NaSi3BO8 (P-1): calculated and measured properties

### Bulk modulus
| source | value | notes |
|---|---|---|
| r2SCAN | 76.4 GPa | calculated |
| LDA | 76.1 GPa | calculated |
| PBE+D3 | 73.5 GPa | calculated |
| AM05 | 65.6 GPa | calculated |
| LAK | 83.4 GPa | calculated |
| B3LYP | 73 GPa | calculated |
| HSE06+D3 | 79.7 GPa | calculated |
| HSEsol | 73.8 GPa | calculated |
| optB88-vdW, Reuss's bound, as under hydrostatic pressure | 71.1 GPa | calculated |
| PBE0 | 72.9 GPa | calculated |
| HSE06 | 73.1 GPa | calculated |
| BEEF-vdW | 75.7 GPa | calculated |
| PBEsol | 68.8 GPa | calculated |
| rev-vdW-DF2, Reuss's bound, as under hydrostatic pressure | 68.6 GPa | calculated |
| experiment | 68.7 GPa | triclinic feldspar, B ordered in T1o, high-pressure powder X-ray diffraction |
| experiment | 69 GPa | reedmergnerite, single crystal, high-pressure X-ray diffraction |
| experiment | 69.8 GPa | triclinic feldspar, B ordered in T1o, single crystal, 300 K, high-pressure single-crystal X-ray diffraction |

### Density
| source | value | notes |
|---|---|---|
| r2SCAN | 2.78 g/cm³ | calculated |
| r2SCAN+rVV10 | 2.82 g/cm³ | calculated |
| PBEsol | 2.74 g/cm³ | calculated |
| experiment | 2.776 g/cm³ | reedmergnerite |
| experiment | 2.78 g/cm³ | reedmergnerite, measured specific gravity |
| experiment | 2.77 g/cm³ | reedmergnerite, from X-ray cell |

### Volume
| source | value | notes |
|---|---|---|
| optB86b-vdW | 11.42 Å³/atom | calculated |
| r2SCANh | 11.24 Å³/atom | calculated |
| r2SCAN, at 300 K with vibrations | 11.47 Å³/atom | calculated |
| rVV10 | 11.51 Å³/atom | calculated |
| PBE+D3 | 11.43 Å³/atom | calculated |
| LDA | 10.97 Å³/atom | calculated |
| r2SCAN0 | 11.16 Å³/atom | calculated |
| PBE | 11.82 Å³/atom | calculated |
| SCAN | 11.21 Å³/atom | calculated |
| r2SCAN | 11.31 Å³/atom | calculated |
| r2SCAN+D3 | 11.15 Å³/atom | calculated |
| HSE06 | 11.47 Å³/atom | calculated |
| PBE0 | 11.46 Å³/atom | calculated |
| HSEsol | 11.22 Å³/atom | calculated |
| experiment | 11.33 Å³/atom | diffraction |
| experiment | 11.30 Å³/atom | diffraction |